Calculated properties

DFT (PBE) predicts that Rh (P6_3/mmc, hexagonal) (remark: doubtful) has a mean Fermi velocity ⟨vF⟩ of 3.996 10⁵ m/s.
DFT (r2SCAN) gives fcc Co (uniaxial strain ε = -1.5% along [110]) a net spin moment of 1.8 Bohr magnetons per atom. In the lab, unstrained Co (fcc, Fm-3m) shows a saturation moment per atom of 1.7 μB (approximate value).
GLLB-SC predicts that A-type Sc2O3 (uniaxial strain ε = +3.6% along [11-20]) has a calculated VBM–CBM gap of 6.4 eV. As measured, unstrained Sc2O3 (bixbyite, Ia-3) has a band gap of 6.3 eV.
HSE06@PBE gives LiCd5O3F5 (R3m, rhombohedral) a calculated VBM–CBM gap of 2.3 eV.
WC predicts that CaSrHf2O6 (P4/mmm, tetragonal) (under 12 GPa) has a calculated smallest valence-to-conduction band gap at the same k-point of 3.931 eV.
HSE06@PBE predicts that CdZnW2O8 (P2, monoclinic) (-1.5% equibiaxial strain in (010)) has a calculated VBM–CBM gap of 4.6 eV.
DFT (r2SCAN) gives AlBO3 (R-3c) (on the lattice of CrBO3) an average nearest-neighbor distance of 1.516 Å and a mean distance between the aluminum site and the 6 closest atoms of 1.993 Å.
DFT (PBE) predicts that Sn3SSe5 (P3m1, trigonal) (uniaxial strain ε = -3% along [0001]) (remark: doubtful: the gap is so narrow that the bands may be inverted) has a harmonic mean of the directional hole effective masses of 0.432 m_0.
DFT (PBE) gives Hf2Zr3N5 (I4/mmm, tetragonal) a density of electronic states g(E) within roughly 0.2 eV on either side of the Fermi level of 0.321 states/eV per atom.
DFT (PBE) predicts that SnSi4 (Cm, monoclinic) (+2.4% equibiaxial strain in (001)) (remark: doubtful: the gap is so narrow that the bands may be crossed or inverted) has a calculated VBM–CBM gap of 0.1 eV.
SevenNet-l3i5 (machine-learned potential) predicts that Hf3Zr3O2 (C2, monoclinic) (-1% equibiaxial strain in (001)) has a volume per atom of 18 Å³/atom.
DFT (r2SCAN) gives Sn2Si2CGe3 (R3m, rhombohedral) (under 3 GPa) a volume per atom of 21 Å³/atom.
DFT (PBEsol) gives TiNbMo2 (P2/m, monoclinic) a mean distance between the titanium site and the 8 closest atoms of 2.740 Å.
r²SCAN0 gives HfTiO4 (P4/nbm) (started as Pban) a calculated VBM–CBM gap of 5.8 eV. Measurements on HfTiO4 (orthorhombic, Pbcn) find an optical gap of 3.42 eV (nanostructure, nanocrystalline sputtered film, allowed indirect transition, optical transmission).
PBE0 gives SiSSe (P3m1) a calculated VBM–CBM gap of 2.0 eV.
PBE+D3(BJ) gives SnPtS4 (P-3m1) (+2% biaxial strain in the (0001) plane, other dimensions held) an average nearest-neighbor distance of 2.505 Å, a smallest first-neighbour distance of platinum of 2.421 Å and a longest Pt–neighbour distance in the first coordination sphere of 2.421 Å.
GLLB-SC gives ZnS (P6_3mc, hexagonal) (constrained to the ZnSe lattice) a calculated VBM–CBM gap of 2.9 eV. Experimentally, unstrained ZnS (2H, P63mc) has a band gap of 3.91 eV (2 K, gap at Gamma).
SevenNet-0 (machine-learned potential) predicts that LiNaO2 (P4/mmm, tetragonal) has a formation energy per atom of -0.8 eV per atom.
DFT (PBE) gives CdZnO2 (P3m1, trigonal) (uniaxial strain ε = -0.75% along [0001]) a calculated VBM–CBM gap of 0.0 eV.
GLLB-SC predicts that a 2D form of MoO3 (in-plane εxx = εyy = -0.75%) has a harmonic mean of the directional hole effective masses of 1.401 m_0.
DFT (r2SCAN) gives chalcopyrite CdSnAs2 a bulk elastic modulus of 56 GPa.
DFT (PBEsol) gives cubic CaSnO3 a volume per atom of 13 Å³/atom. When it is measured, the volume is 12.28 Å³/atom (diffraction).
DFT-LDA gives MgSc2S4 (Fd-3m) (started as I-42d) a relative energy vs. the I41/amd polymorph of 0.000 meV per atom.
PBE+U gives Gd3NdCu2Si6 (P6/mmm, hexagonal) a formation energy per atom of -0.7 eV per atom.
PBE+D3 gives CsCl-type CaHg a volume per atom of 26 Å³/atom.
DFT (PBE) gives LaIrIn5 (P4/mmm, tetragonal) a density of electronic states g(E) within roughly 0.2 eV on either side of the Fermi level of 0.325 states/eV per atom.
DFT (r2SCAN) gives Sc2GaAlO6 (R3, rhombohedral) (remark: doubtful: it includes the strain energy of another functional's geometry) a formation energy per atom of -3.2 eV per atom.
DFT (PBE) gives YSc6InN8 (Pmm2, orthorhombic) (+1.5% equibiaxial strain in (001)) (remark: doubtful: the gap is so narrow that the bands may be inverted) a harmonic mean of the directional hole effective masses of 0.404 m_0.
PBE+D3(BJ) predicts that Sn3ZnO4 (Pmm2, orthorhombic) (-1.5% equibiaxial strain in (001)) (remark: doubtful) has a calculated VBM–CBM gap of 0.3 eV.
PBE+D3 gives Cd2SSe (P3m1) (+3% biaxial strain in the (11-20) plane) a strain energy of 11.13 meV per atom and a ⟨σ∥⟩ (tension positive) of 2.300 GPa.
optB88-vdW gives TaZn2 (Fd-3m, cubic) a DOS at EF of 0.390 states/eV per atom.
DFT (PBE) predicts that orthorhombic MnFeP has a net spin moment of 0.8 Bohr magnetons per atom.